{"formula": "tetragonal intermetallic BaScSn", "sg": "P4/nmm, #129", "case": "(100) slab, 12.4 Å slab", "xc": "DFT-r2SCAN", "specific surface energy [J/m2]": 0.80}
{"formula": "tetragonal cobalt monotelluride (CoTe)", "sg": "P4/nmm, #129", "case": "2D slab, number of layers: 1", "xc": "PBEsol+DMFT", "theoretical energy band gap [eV]": 0.00}
{"formula": "orthorhombic francium copper oxide (FrCuO)", "sg": "Cmcm, #63", "case": "(100) slab, 12.2 Å slab", "xc": "PET-MAD-S 1.6 (machine-learned potential)", "specific surface energy [J/m2]": 0.23}
{"formula": "niobium iron boride (NbFe4B2)", "case": "slab model of the (100) surface, thickness ≈ 8 Å, indices referred to the ordered cell, Ru substituted for the outermost Fe", "xc": "DFT-r2SCAN", "theoretical energy band gap [eV]": 0.00}
{"formula": "cubic Fe12SiGe3", "sg": "Pm-3m, #221", "xc": "SevenNet-0 (machine-learned potential)", "volume per atom [A^3/atom]": 11.6}
{"formula": "ScAuSn", "case": "(10-10) film, about 8 Å thick (on the ordered crystal's own axes), with Pd for the outermost Au", "xc": "DFT-PBEsol", "average nearest-neighbour interatomic distance [Å]": 2.704, "thickness d from the bottommost to the topmost atom [Å]": 6.669, "nearest-neighbor distance between a substituted site and the rest of the film [Å]": 2.596}
{"formula": "PdRhSe3", "sg": "R-3", "case": "(10-10) surface, 3.7 Å film", "xc": "DFT-r2SCAN", "theoretical energy band gap [eV]": 0.24}
{"formula": "tetragonal thorium osmium silicide (ThOsSi3)", "sg": "I4mm, #107", "case": "(100) slab, 10.5 Å slab", "xc": "DFT-HSE06", "remark": "doubtful: it includes the strain energy of another functional's geometry", "specific surface energy [J/m2]": 1.69}
{"formula": "orthorhombic intermetallic IrIn3", "sg": "Cmcm, #63", "case": "(001) slab, 8.7 Å slab", "xc": "optB88-vdW", "density of states within about 0.2 eV of the Fermi energy [states/eV per atom]": 0.491}
{"formula": "tetragonal cobalt zirconium germanide (Co2ZrGe2)", "sg": "I4/mmm, #139", "xc": "DFT-PBEsol", "remark": "without LO-TO splitting", "highest Γ-point phonon frequency [cm⁻¹]": 337}
{"formula": "stannite copper zinc tin selenide", "case": "Sc_Cu center, sublattice concentration 1/10", "xc": "DFT-PBEsol", "theoretical E_LUMO − E_HOMO [eV]": 0.000, "theoretical largest energy gap near the Fermi level [eV]": 0.277, "observed": "undoped Cu2ZnSnSe4 (tetragonal (kesterite or stannite), I-4): band gap = 0.93 eV (300 K, spectroscopic ellipsometry)"}
{"formula": "cubic chromium silver selenide (CrAg3Se4)", "sg": "P-43m, #215", "case": "Cd_Ag center, x_Cd = 16.7%", "xc": "DFT-r2SCAN", "a-axis length [Å]": 6.248, "average distance from the dopant site to its 4 nearest neighbors [Å]": 2.647, "lattice volume change on a per-atom basis [%]": 1.908}
{"formula": "GaAlBP3", "sg": "P3m1", "case": "neutral Al-on-B antisite, 54-atom cell, from the pure elements", "xc": "DFT (LDA)", "formation energy E_f [eV]": -1.84}
{"formula": "monoclinic La2NSeF", "sg": "C2/m, #12", "case": "(110) slab, 15.1 Å slab", "xc": "DFT-PBEsol", "valence band maximum below the vacuum level [eV]": 4.38}
{"formula": "tetragonal intermetallic LaPtPdAl2", "sg": "P4/nmm, #129", "case": "(100) slab, 8.7 Å slab", "xc": "DFT-PBEsol", "specific surface energy [J/m2]": 1.37}
{"formula": "Ag4CdHgBr8", "sg": "Amm2", "xc": "PET-OMAD-S (machine-learned potential)", "VRH shear modulus G [GPa]": 3.63, "E_VRH [GPa]": 9.70, "maximum zone-centre vibrational frequency of the computational cell [cm⁻¹]": 177.3, "mixing enthalpy with respect to I-42m Ag2HgBr4 and I-42m Ag2CdBr4 [meV atom⁻¹]": 0.040, "Poisson's ratio from the Hill-averaged bulk and shear moduli": 0.336, "polycrystalline longitudinal sound velocity [km s⁻¹]": 1.666}
{"formula": "tetragonal intermetallic FeBi2", "sg": "I4/mcm, #140", "case": "(101) slab, 10.9 Å slab", "xc": "DFT-HSE06", "E_vac − EF [eV]": 4.05}
{"formula": "orthorhombic scandium indium telluride (ScInTe3)", "sg": "Cmc2_1, #36", "case": "2D slab, number of layers: 1", "xc": "rVV10", "orientationally averaged effective hole mass (harmonic average) [m_0]": 0.219}
{"formula": "wurtz-stannite CdAg2GeS4", "case": "Se_S center (site 2 of 3), sublattice concentration 1/16", "xc": "DFT-HSE06", "substitution energy E_sub [eV]": 0.17}
{"formula": "trigonal Sc3As2S", "sg": "P-3m1, #164", "case": "(10-10) slab, 13.1 Å slab", "xc": "r2SCAN+D3(BJ)", "specific surface energy [J/m2]": 2.22}
{"formula": "tetragonal intermetallic Zr2Ag3", "sg": "I4/mmm, #139", "case": "(110) slab, 9.5 Å slab", "xc": "DFT-r2SCAN", "E_vac − EF [eV]": 4.01}
{"formula": "cubic CrAsTe", "sg": "P2_13, #198", "case": "As_Cr (q = 0) center, supercell size: 24 atoms", "xc": "DFT-r2SCAN", "average nearest-neighbor outward relaxation at the defect site [Å]": 0.111, "maximum host-atom displacement Δr_max [Å]": 0.123}
{"formula": "intermetallic VAl5", "case": "slab model of the (10-10) surface, film thickness ca. 13 Å, Miller–Bravais indices {11-20} in the underlying hexagonal lattice", "xc": "DFT-PBEsol", "density of states within about 0.2 eV of the Fermi energy [states/eV per atom]": 0.514, "spin polarization near EF [%]": -9.22, "largest single-site spin moment (m_max) [μB]": 2.074}
{"formula": "monoclinic bismuth diselenide (BiSe2)", "sg": "C2/m, #12", "xc": "LAK", "theoretical smallest valence-to-conduction band gap at the same k-point [eV]": 1.327}